| compound | space group | functional | remark | result | experiment |
|---|---|---|---|---|---|
| LiEuBi | Pnma | r2SCAN+rVV10 | - | magnetic polarization J 1.01 T; degree of spin polarisation at the Fermi energy 100 % | - |
| Sc-Ir-Al compound Sc4Ir3Al | P4/mmm | r²SCAN | - | Re(ε) at 633 nm -5.1; imaginary permittivity ε″ at 633 nm 13 | - |
| SrGd2Co2O7 (strontium gadolinium cobalt oxide) | P21 | r2SCAN+U | - | C11 204 GPa; C12 122 GPa; C13 126 GPa; C22 214 GPa; C23 127 GPa; C33 226 GPa | - |
| C6H8N2O6 | P-1 | r2SCAN+rVV10 | - | mean atomic volume 9 A^3/atom | volume = 9.83 Å³/atom (293 K, diffraction) |
| C9H13N3O | P-1 | r2SCAN+rVV10 | - | effective mass mn* for electrons 8° away from the a axis 1.5 m_e; effective mass of electrons (8° from the normal to the a–c plane) 2.1 m_e | - |
| Ca-Ni compound CaNi | P63/mmc | r2SCAN+rVV10 | - | width of the hyperbolic frequency range 0.00 eV; average interband ε₂ between 800 and 2500 nm 21 | - |
| Rb2U3TcO12 (rubidium uranium technetium oxide) | R-3m | HSE06 | - | calculated band gap 2.5 eV | - |
| BaInAsO | Pmc21 | r2SCAN+rVV10 | elastically unstable | C11 90.9 GPa; C12 46.8 GPa; C13 11.8 GPa; C22 64.5 GPa; C23 24.6 GPa; C33 105 GPa | - |